Computed values

Cu3MnO3 (P42/mnm); PBE+U; cell volume per atom 12.0 Å3/atom
tetragonal Ru₄HfZrSi₄ (#123); PET-OMat-S (machine-learned potential); cell volume per atom 15.6 Å3/atom
monoclinic NaHMn₂O₅ (#8); SevenNet-0 (machine-learned potential) (remark: not the ground state); cell volume per atom 11.6 Å3/atom
R8 Si (R-3); DFT (PBEsol); cell volume per atom 17.7 Å3/atom [experiment: Si (Fd-3m): volume = 20.02 Å³/atom (300 K, diffraction)]
tetragonal SrCaGa₂H₂F₈ (#139); PET-OMat-S (machine-learned potential); cell volume per atom 13.9 Å3/atom
B7N6Sb (I-4m2); GFN1-xTB (tight binding); cell volume per atom 7.4 Å3/atom
rhombohedral ZrMoN₂ (#166), at 10 GPa; r2SCAN meta-GGA; cell volume per atom 10.7 Å3/atom
rhombohedral Sn₃SiO₈ (#148), -1.5% biaxial strain in the (10-10) plane; PET-OMat-S (machine-learned potential); cell volume per atom 10.2 Å3/atom
monoclinic Li₂VFeS₄ (#12); DFT (PBEsol); cell volume per atom 14.2 Å3/atom
orthorhombic SiSn (#44), +1.2% biaxial strain in the (001) plane; GFN1-xTB (tight binding); cell volume per atom 27.3 Å3/atom
trigonal Se (#152), -2.25% biaxial strain in the (0001) plane; PBE+D3(BJ); cell volume per atom 23.7 Å3/atom [experiment: unstrained Se (P3121): volume = 27.26 Å³/atom (diffraction)]
GeSi5N8 (Pm), -3% uniaxial strain along [010]; DFT (PBE); cell volume per atom 10.7 Å3/atom